DFT results

[DFT (PBEsol)] GaVCGe (P3m1) (remark: doubtful): average volume per atom = 15.1 Å³/atom
[DFT-LDA] Ba2FeTaO6 (P4/mmm): average volume per atom = 12.6 Å³/atom
[DFT (PBE)] RbOH (P2_1/m), biaxially strained by -0.8% in the (001) plane: average volume per atom = 18.2 Å³/atom
[DFT-LDA] PbGeO3 (Pm-3m): average volume per atom = 11.0 Å³/atom [measured: PbGeO3 (R-3): volume = 17.08 Å³/atom (293 K, diffraction)]
[BLYP] Cd4ZnSeS4 (Cm), +2.4% uniaxial strain along [010]: average volume per atom = 26.6 Å³/atom
[DFT (PBEsol)] LaLi2Al3 (P6/mmm): average volume per atom = 19.0 Å³/atom
[PBE+D3(BJ)] kesterite Cu2ZnSnSe4 (I-4), -1.2% biaxial strain in the (001) plane: average volume per atom = 23.1 Å³/atom [measured: unstrained Cu2ZnSnSe4 (I-42m): volume = 22.93 Å³/atom (diffraction)]
[rev-vdW-DF2] SnBi2Sb2Te7 (P3m1), biaxially strained by +0.8% in the (0001) plane: average volume per atom = 33.6 Å³/atom
[MACE-MPA-0 (machine-learned potential)] TlFeO3 (R-3c), biaxially strained by -1% in the (10-10) plane: average volume per atom = 12.3 Å³/atom [measured: unstrained TlFeO3 (Pnma): volume = 11.28 Å³/atom (diffraction)]
[PET-OMAD-S+D3(BJ) (machine-learned potential)] Hf2ZrTiO8 (Pm), -3.6% uniaxial deformation along [001]: average volume per atom = 10.7 Å³/atom
[DFT-LDA] SiC (P6_3/mmc), at p = 8 GPa: average volume per atom = 12.1 Å³/atom [measured: SiC (R3m) at ambient pressure: volume = 10.33 Å³/atom (diffraction)]
[rev-vdW-DF2] ordered AlTe0.5Se0.5 (P3m1): average volume per atom = 28.1 Å³/atom